With hybrid DFT (HSE06), we obtain for Na3AlS3 [C2, #5] a calculated VBM–CBM gap of 4.03 eV. With DFT (r2SCAN), we obtain for HfGaAl [I4_1/amd, #141] a cell volume per atom of 17.2 A^3/atom. Calculations on Tb2Mg7Ru [P4/mmm, #123] with DFT (r2SCAN) yield a cell volume per atom of 22.9 A^3/atom. With DFT (r2SCAN), we obtain for Ti4Mn4H [P4/mmm, #123] (spin-paired calculation) an E_f of -0.09 eV atom⁻¹. Calculations on NaEuHf2O6 [Cmmm] with DFT (PBEsol) yield a PBEsol energy gap between non-f states at the valency found in the Hubbard-I limit of 2.6 eV. With r²SCAN+U, we obtain for CaCo2O4 [P21/m] a net magnetic moment μ of 0.00 Bohr magnetons per atom. Calculations on β-In2Se3 [R-3m, #166] with r²SCAN+rVV10 yield a cell volume per atom of 25.4 A^3/atom. Experimentally, In2Se3 (R-3m) has a volume of 27.85 Å³/atom (diffraction). Calculations on orthorhombic CaTiO3 [Pnma, #62] with an optimally tuned hybrid yield a calculated VBM–CBM gap of 4.24 eV. In the lab, it shows a band gap of 3.5 eV (perovskite, approximate). Calculations on GdAlF6 [R-3] with DFT (r2SCAN) yield a net magnetic moment μ of 0.88 Bohr magnetons per atom. Calculations on VCl2 [Fd-3m, #227] with r²SCAN+rVV10 yield a ρ_calc of 3.19 g cm⁻³, a formation energy with respect to competing phases of -190 meV/atom and a cohesive energy of 4.29 eV atom⁻¹. As measured, VCl2 (P-3m1) has a density of 3.09 g/cm³ (293 K) and a cohesive energy of 3.98 eV per atom (heats of formation). Calculations on B2 YIr [Pm-3m, #221] (spin-paired calculation) with DFT (r2SCAN) yield a shear modulus of 27 GPa and a tensile modulus of 77 GPa. Calculations on AgZr3Se6 [P-31m, #162] with r²SCAN+rVV10 yield an E_f of -1.37 eV atom⁻¹. With DFT (r2SCAN), we obtain for CdSi2Te [P222_1, #17] a K_0 of 53 GPa. With r²SCANh, we obtain for TlCdO2Br [P2_1/m, #11] a calculated smallest direct gap of 1.69 eV and a ρ_calc of 7.17 g cm⁻³. With r²SCAN+U, we obtain for Cs3FeO4 [I222, #23] a ρ_calc of 2.76 g cm⁻³ and a formation energy with respect to competing phases of 112 meV/atom. Calculations on BiHgS2Cl [C2/m, #12] with DFT (LDA) yield a cell volume per atom of 24.9 A^3/atom.